Formula & Symmetry & System & Theory & Remark & Result & experiment \\
\hline
SrMgSn$_3$ & I$\bar{4}$m2, tetragonal & - & SevenNet-0 (machine-learned potential) & - & lowest optical phonon at the zone centre (negative if imaginary) 26.98 cm⁻¹ & - \\
BaSrAuAg & F-43m & - & MS-PBEl & - & volume 31.5 Å³ per atom & - \\
Na2Al2STeSe2 & C2 & - & r2SCAN & - & static permittivity 8.0 & - \\
Sr$_3$SiO & Imma, orthorhombic & - & r²SCAN+D3(BJ) & - & calculated band gap 0.37 eV & Sr3SiO (Pnma): optical gap 0.84 eV (from a Tauc plot for a direct gap, at room temperature, by diffuse reflectance, on a pressed powder) \\
L12 CrPd3 & Pm-3m & +4.5% shear strain between [110] and [001] & r2SCAN & not the ground state & lowest optical phonon at the zone centre (negative if imaginary) 131.1 cm⁻¹ & - \\
ScInBiO$_2$ & I4mm, tetragonal & -1.2% isotropic strain within the (001) plane & rMS-RPBEl & - & volume 18.4 Å³ per atom & - \\
B$_2$CSe & I$\bar{4}$2d, tetragonal & - & LDA & - & calculated smallest direct gap 0.585 eV & - \\
VTi$_2$Se$_6$ & R$\bar{3}$, rhombohedral & - & r²SCAN+D3(BJ) & - & lowest optical phonon at the zone centre (negative if imaginary) 105.3 cm⁻¹ & - \\
BeCu$_2$Br$_4$ & I$\bar{4}$2m, tetragonal & - & r2SCAN & - & mean electronic relative permittivity 3.968; long-wavelength refractive index (mean over directions) 1.992; birefringence (extraordinary less ordinary index) -0.010 & - \\
cubic SrCl$_2$ & - & - & MACE-MPA-0+D3(BJ) (machine-learned potential) & - & lowest optical phonon at the zone centre (negative if imaginary) 135.1 cm⁻¹ & - \\
C$_2$HgN$_2$ & I$\bar{4}$2d, tetragonal & external pressure of 1 GPa & rVV10 & without LO-TO splitting & top optical phonon 2196 cm⁻¹ & C2HgN2 (I-42d) at ambient pressure: highest zone-centre phonon 2194 cm⁻¹ (infrared spectroscopy) \\
BiSBr & P2$_1$/m, monoclinic & -0.8% isotropic strain within the (100) plane & DD-r²SCANH & - & calculated smallest direct gap 3.009 eV & BiSBr (Pnma): smallest direct gap 1.97 eV (nanostructure, diffuse reflectance) \\
Ni2AgGa2 & P-3m1 & - & PET-OMat-S (machine-learned potential) & - & lowest optical phonon at the zone centre (negative if imaginary) 103.2 cm⁻¹ & - \\
BaSr$_2$Ca$_2$Te$_5$ & C2/m, monoclinic & - & MACE-MPA-0 (machine-learned potential) & - & volume 37.1 Å³ per atom & - \\
ScCl$_3$ & R$\bar{3}$, rhombohedral & - & r²SCAN+D3(BJ) & - & highest zone-centre vibration of the computed cell 358.6 cm⁻¹ & - \\
TaNbWCu & P4mm, tetragonal & - & PBEsol & - & lowest optical phonon at the zone centre (negative if imaginary) 117.8 cm⁻¹; resistivity from phonons at 300 K (in the basal plane) 28.57 μΩ cm; resistivity from phonons at 300 K (along c) 25.80 μΩ cm; electron-phonon coupling constant λ 0.643; electrons' mean free path at 300 K 3.954 nm & - \\
Pb2In2O5 & P4/mmm & - & MACE-MPA-0 (machine-learned potential) & - & energy of formation -1.29 eV per atom & - \\
NiAgAl$_4$ & P4/mmm, tetragonal & - & LDA & - & volume 16.0 Å³ per atom & - \\
Co$_4$PtAl$_5$ & P4/mmm, tetragonal & - & r2SCAN & - & volume 11.9 Å³ per atom & - \\
Mg$_2$ScNi$_3$ & P4/mmm, tetragonal & - & HSE06 & - & energy of formation -0.29 eV per atom & - \\
KGeO$_3$ & P4mm, tetragonal & - & PBEsol & - & resistivity times mean free path, ρλ (along c) 121.4 10⁻¹⁶ Ω m² & - \\
HfPdAgSn & F$\bar{4}$3m, cubic & - & MS-PBEl & - & volume 18.2 Å³ per atom & - \\
ZnAu & R$\bar{3}$m, rhombohedral & 4/4 SL & PBEsol & - & calculated band gap 0.00 eV & ZnAu (CsCl type, Pm-3m): band gap 0 eV (a metal, no gap) \\
Na2BaSrAs2 & P-4m2 & - & r2SCAN & doubtful & static permittivity 10.0 & - \\